Calculated properties

* AlIn2P2As in P3m1: N12 (remark: without LO-TO splitting) highest optical phonon frequency at Γ 437 cm^-1
* Hg2ZnMgS4 in I-42m: DFT (PBEsol) bulk modulus 64 GPa
* FeSi in Pm-3m, (111) in-plane biaxial strain of +2%, no out-of-plane cell relaxation: MS0 DOS within ~0.2 eV of E_F 0.082 states/eV per atom, energy relative to the unstrained structure 13.62 meV per atom, avg. in-plane stress (+ = tension) 10.50 GPa
* YLa2Ag in I-4m2, at the lattice parameters of MgLa2Y: r2SCAN meta-GGA ⟨d_NN⟩ 3.556 Å, mean distance between the silver site and the 12 closest atoms 3.584 Å
* AlIrCoTi in Pmmm, at the lattice parameters of TiCoNiAl: DFT (PBEsol) ⟨d_NN⟩ 2.481 Å, mean distance between the iridium site and the 14 closest atoms 2.677 Å
* Nb2Ta2CN in P-3m1, at the lattice parameters of Ta2Mo2CN: HSE06 hybrid DFT theoretical E_gap 0.00 eV
* Ca2Rb2AsSb in P4mm: DFT (PBEsol) volume per atom 36.8 Å^3/atom
* VSnHf2Se8 in P3m1: vdW-DF-cx (remark: doubtful: it includes the strain energy of another functional's geometry) formation energy -0.89 eV atom⁻¹
* ZnPd3Ag2 in P4/mmm: r²SCAN+rVV10 volume per atom 15.1 Å^3/atom
* GaCuTi4N2 in P-6m2: DFT-LDA theoretical E_gap 0.00 eV
* ordered Sn0.75Ge0.25 in C2/m: DFT-LDA theoretical E_gap 0.00 eV
* Sr2SiO4 in I4/mmm: PBEsol+D3(BJ) theoretical lowest direct band-gap energy E_dir 4.567 eV
* Nb4CN in I-4m2: r2SCAN meta-GGA DOS within ~0.2 eV of E_F 0.744 states/eV per atom, Drude ħω_p (rms average over x, y and z) 3.353 eV, unscreened plasma energy in the basal plane 3.803 eV, c-axis Drude plasma frequency 2.192 eV, directionally averaged resistivity–mean free path product 12.31 10⁻¹⁶ Ω m², in-plane ρλ product 9.792 10⁻¹⁶ Ω m²
* GaAlTeSe2 in Cm: DD-r²SCANH theoretical E_gap 1.02 eV
* CdAs2 in I4122, -1.5% biaxial strain in the (110) plane: DFT (PBEsol) (remark: without LO-TO splitting) highest optical phonon frequency at Γ 257 cm^-1
* SrBi2O6 in P-31m: MVS theoretical lowest direct band-gap energy E_dir 2.610 eV
* H4SnNCl3 in R3, at p = 4.5 GPa: r2SCAN meta-GGA theoretical lowest direct band-gap energy E_dir 1.093 eV
* Li4Cs2Br5Cl in I-42m: TASK theoretical E_gap 7.38 eV
* Ga3SeS2 in P-1: HSE06+D3(BJ) formation energy -0.78 eV atom⁻¹
* Ga2S3 in Cmc21: r²SCAN+D3(BJ)-ATM formation energy -0.82 eV atom⁻¹ [experimental value: Ga2S3 (Cc): formation enthalpy -516.3 kJ/mol (298 K)]
* spinel Ge3N4: MN15 theoretical E_gap 5.17 eV
* Be2Li2PAs in P4mm: PET-OMat-S (machine-learned potential) formation energy -0.54 eV atom⁻¹
* Al2GaN3 in Immm, uniaxial ε_[010] = -2.4%, ε_⊥ = 0: AM05 theoretical lowest direct band-gap energy E_dir 2.922 eV [experimental value: Al2GaN3 (alloy, P63mc): band gap 4.87 eV (film, optical transmittance and reflectance)]
* FeLu3Sb in Pm-3m: DFT (PBEsol) DOS within ~0.2 eV of E_F 0.998 states/eV per atom, G_H 28.44 GPa, modulus of elasticity (Hill average) 74.38 GPa, ν_VRH 0.308, longitudinal wave speed c_L in a polycrystal 3.237 km/s, shear sound speed (polycrystalline) 1.706 km/s
* W5Nb3 in P-4m2, on the lattice of W5Mo3: r²SCAN+SOC (remark: doubtful) DOS within ~0.2 eV of E_F 0.744 states/eV per atom
* AlIn3N2PAs in P1, -1% uniaxial strain along [001]: HSE06 hybrid DFT theoretical E_gap 0.93 eV
* AgNi3 in Pm-3m: SevenNet-0 (machine-learned potential) bulk modulus 159 GPa
* ZnTe in F-43m, +4.5% shear strain between [001] and [110]: DFT-LDA energy relative to the unstrained structure 6.007 meV per atom, shear component of the stress tensor 1.571 GPa
* rock-salt ZnO: r²SCAN+rVV10 volume per atom 9.7 Å^3/atom [experimental value: ZnO (P63mc): volume 11.80 Å³/atom (diffraction)]
* Ga2ZnV in P4/mmm: HSE06 hybrid DFT shear sound speed (polycrystalline) 2.934 km/s, θ_D from the mean sound velocity 395.2 K
* RuFe2Nb9 in C2/m, (001) biaxial strain, ε = -1%: DFT (PBEsol) wavenumber of the lowest-lying optical phonon at the Brillouin zone centre (negative if imaginary) 104.8 cm^-1
* ZrNaS2 in R-3m: HSE06 hybrid DFT volume per atom 19.7 Å^3/atom